Simulation summary

Formula  Symmetry  System  Functional  Remark  Result  measured
shandite Ni3Sn2S2  -  +0.75% (0001) biaxial strain  GGA-PBEsol  -  mean density of states in a window of roughly ±0.2 eV centred on E_F 0.500 states/eV per atom; strain energy 0.758 meV per atom; mean in-plane stress σ_∥ (positive = tensile) 1.026 GPa  -
CaGaO  P4/nmm  at the lattice parameters of CaGaN  BLYP  -  mean density of states in a window of roughly ±0.2 eV centred on E_F 0.267 states/eV per atom  -
hcp strontium  P63/mmc  -  AM05  -  mean density of states in a window of roughly ±0.2 eV centred on E_F 1.372 states/eV per atom; Fermi velocity averaged over the Fermi surface 2.647 10⁵ m/s; direction-averaged ω_p 2.435 eV; basal-plane Drude plasma energy ħω_p 2.188 eV; free-carrier plasma energy in the c direction 2.867 eV; direction-averaged ρλ 29.53 10⁻¹⁶ Ω m²  -
AuIn2  Fm-3m  -  PBE+D3(BJ)  -  mean density of states in a window of roughly ±0.2 eV centred on E_F 0.347 states/eV per atom; Fermi velocity averaged over the Fermi surface 11.48 10⁵ m/s  -
NaPb3  Pm-3m  -  PBE+D3(BJ)  -  mean density of states in a window of roughly ±0.2 eV centred on E_F 0.503 states/eV per atom  -
MoTaC2  R3m  -  r2SCAN+SOC  -  mean density of states in a window of roughly ±0.2 eV centred on E_F 0.603 states/eV per atom; Fermi velocity averaged over the Fermi surface 3.817 10⁵ m/s  -
HfRh3  Pm-3m  -  PW91  -  mean density of states in a window of roughly ±0.2 eV centred on E_F 0.913 states/eV per atom; Fermi velocity averaged over the Fermi surface 4.209 10⁵ m/s  -
θ-TaN  P-6m2  at 6 GPa  GGA-PBE  -  mean density of states in a window of roughly ±0.2 eV centred on E_F 0.034 states/eV per atom  -
Nb2CN  P-6m2  -  r²SCAN  -  mean density of states in a window of roughly ±0.2 eV centred on E_F 0.401 states/eV per atom  -
LaPd2  P6/mmm  on the lattice of LaCu2  r2SCAN+SOC  -  mean density of states in a window of roughly ±0.2 eV centred on E_F 0.637 states/eV per atom; Fermi velocity averaged over the Fermi surface 4.053 10⁵ m/s  -
B1 niobium carbide  -  biaxially strained by +1.6% in the (111) plane, cell otherwise fixed  r²SCAN  -  mean density of states in a window of roughly ±0.2 eV centred on E_F 0.365 states/eV per atom; Fermi velocity averaged over the Fermi surface 8.185 10⁵ m/s; direction-averaged ω_p 7.470 eV; basal-plane Drude plasma energy ħω_p 7.429 eV; free-carrier plasma energy in the c direction 7.552 eV; direction-averaged ρλ 7.310 10⁻¹⁶ Ω m²  -
AlB2-type LuB2  P6/mmm  -  GGA-PBE  -  mean density of states in a window of roughly ±0.2 eV centred on E_F 0.287 states/eV per atom; Fermi velocity averaged over the Fermi surface 6.862 10⁵ m/s  -
WTaCSi  Pmm2  -  WC  -  mean density of states in a window of roughly ±0.2 eV centred on E_F 0.424 states/eV per atom; Fermi velocity averaged over the Fermi surface 4.008 10⁵ m/s  -
Zr3NbN4  Pm-3m  -  GGA-PBEsol  -  mean density of states in a window of roughly ±0.2 eV centred on E_F 0.397 states/eV per atom  -
TiNbCo6  P-6m2  -  r²SCAN  -  mean density of states in a window of roughly ±0.2 eV centred on E_F 0.820 states/eV per atom; VRH shear modulus G 124.3 GPa; Hill-averaged Young's modulus 319.4 GPa; elastic modulus C11 413.7 GPa; elastic modulus C12 174.7 GPa; elastic modulus C13 142.3 GPa  -
C15 ZrZn2  -  -3% uniaxial strain parallel to [001]  r²SCAN  -  mean density of states in a window of roughly ±0.2 eV centred on E_F 1.180 states/eV per atom; strain energy 7.256 meV per atom; uniaxial stress (+ tensile, − compressive) -4.714 GPa  -
TaMo3  P4/mmm  -  r²SCAN  -  mean density of states in a window of roughly ±0.2 eV centred on E_F 0.464 states/eV per atom; Fermi velocity averaged over the Fermi surface 7.091 10⁵ m/s; direction-averaged ω_p 7.461 eV; basal-plane Drude plasma energy ħω_p 7.428 eV; free-carrier plasma energy in the c direction 7.526 eV; direction-averaged ρλ 7.848 10⁻¹⁶ Ω m²  -
RuRhNiAl3  P4mm  -  LDA  -  mean density of states in a window of roughly ±0.2 eV centred on E_F 0.258 states/eV per atom  -
antiperovskite CdCNi3  Pm-3m  -  GGA-PBEsol  -  mean density of states in a window of roughly ±0.2 eV centred on E_F 0.816 states/eV per atom; direction-averaged ω_p 3.444 eV; direction-averaged ρλ 11.62 10⁻¹⁶ Ω m²  -
titanium(III) oxide (Ti2O3)  P-3m1  -  GGA-PBEsol  -  mean density of states in a window of roughly ±0.2 eV centred on E_F 0.412 states/eV per atom; VRH shear modulus G 37.26 GPa; Hill-averaged Young's modulus 92.81 GPa; elastic modulus C11 278.9 GPa; elastic modulus C12 106.1 GPa; elastic modulus C13 20.61 GPa  Ti2O3 (α-Al2O3 type, R-3c): shear modulus = 93.92 GPa (300 K, Hill average of single-crystal constants, ultrasonic pulse)
Ti2CN  P-6m2  -  vdW-DF2  -  mean density of states in a window of roughly ±0.2 eV centred on E_F 0.414 states/eV per atom; Fermi velocity averaged over the Fermi surface 3.986 10⁵ m/s  -
hexagonal silver oxide  P-3m1  -  r²SCAN  -  mean density of states in a window of roughly ±0.2 eV centred on E_F 0.585 states/eV per atom; Fermi velocity averaged over the Fermi surface 3.815 10⁵ m/s; direction-averaged ω_p 4.574 eV; basal-plane Drude plasma energy ħω_p 4.541 eV; free-carrier plasma energy in the c direction 4.639 eV; direction-averaged ρλ 11.39 10⁻¹⁶ Ω m²  -
rock-salt titanium nitride  Fm-3m  -  GGA-PBEsol  -  mean density of states in a window of roughly ±0.2 eV centred on E_F 0.403 states/eV per atom; Fermi velocity averaged over the Fermi surface 7.320 10⁵ m/s; VRH shear modulus G 201.0 GPa; Hill-averaged Young's modulus 493.1 GPa; elastic modulus C11 641.9 GPa; elastic modulus C12 130.5 GPa  shear modulus = 192 GPa (cubic), Young's modulus = 450 GPa (298 K), C11 = 625 GPa (cubic), C12 = 165 GPa (cubic)
MoAg2  Immm  at the lattice parameters of MoPt2  MS2  -  mean density of states in a window of roughly ±0.2 eV centred on E_F 0.880 states/eV per atom; Fermi velocity averaged over the Fermi surface 3.375 10⁵ m/s; spin polarisation near the Fermi level 21.09 %; maximum local spin moment 0.639 μ_B  -
AuPdIn  F-43m  -  GGA-PBEsol  -  mean density of states in a window of roughly ±0.2 eV centred on E_F 0.437 states/eV per atom; Fermi velocity averaged over the Fermi surface 9.646 10⁵ m/s; elastic modulus C11 102.4 GPa; elastic modulus C12 117.3 GPa; elastic modulus C44 -13.91 GPa; direction-averaged ω_p 7.478 eV  -
Heusler ScPd2Al  -  at the lattice parameters of ScPd2Ga  r²SCAN  -  mean density of states in a window of roughly ±0.2 eV centred on E_F 0.446 states/eV per atom; Fermi velocity averaged over the Fermi surface 6.733 10⁵ m/s  -
face-centered cubic rhodium  -  -  GGA-PBE  -  mean density of states in a window of roughly ±0.2 eV centred on E_F 1.356 states/eV per atom; Fermi velocity averaged over the Fermi surface 5.905 10⁵ m/s  -
dibarium nitride (Ba2N)  R-3m  -  GGA-PBEsol  -  mean density of states in a window of roughly ±0.2 eV centred on E_F 0.668 states/eV per atom; Fermi velocity averaged over the Fermi surface 2.781 10⁵ m/s; direction-averaged ω_p 2.241 eV; basal-plane Drude plasma energy ħω_p 2.634 eV; free-carrier plasma energy in the c direction 1.093 eV; direction-averaged ρλ 28.85 10⁻¹⁶ Ω m²  -
Ni3Si  Pm-3m  -1.6% uniaxial strain along [111]  GGA-PBE  doubtful  mean density of states in a window of roughly ±0.2 eV centred on E_F 0.474 states/eV per atom  -
fcc aluminum  -  -1% uniaxial strain parallel to [001]  GGA-PBE  -  mean density of states in a window of roughly ±0.2 eV centred on E_F 0.408 states/eV per atom; Fermi velocity averaged over the Fermi surface 14.32 10⁵ m/s; direction-averaged ω_p 12.41 eV; basal-plane Drude plasma energy ħω_p 12.46 eV; free-carrier plasma energy in the c direction 12.32 eV; direction-averaged ρλ 5.079 10⁻¹⁶ Ω m²  unstrained Al (Fm-3m): plasma energy = 14.76 eV (Drude parameter), plasma energy = 14.98 eV, product of resistivity and mean free path = 7.6 10⁻¹⁶ Ω m² (single crystal, by Fuchs' model, residual resistivity against thickness); unstrained Al (fcc, Fm-3m): plasma energy = 14.75 eV (optical)
gamma-TiCu  P4/nmm  under an applied pressure of 4.5 GPa  LDA  -  mean density of states in a window of roughly ±0.2 eV centred on E_F 0.583 states/eV per atom; Fermi velocity averaged over the Fermi surface 3.948 10⁵ m/s  -
tungsten diarsenide (WAs2)  C2/m  at the lattice parameters of NbAs2  GGA-PBEsol  -  mean density of states in a window of roughly ±0.2 eV centred on E_F 0.446 states/eV per atom  -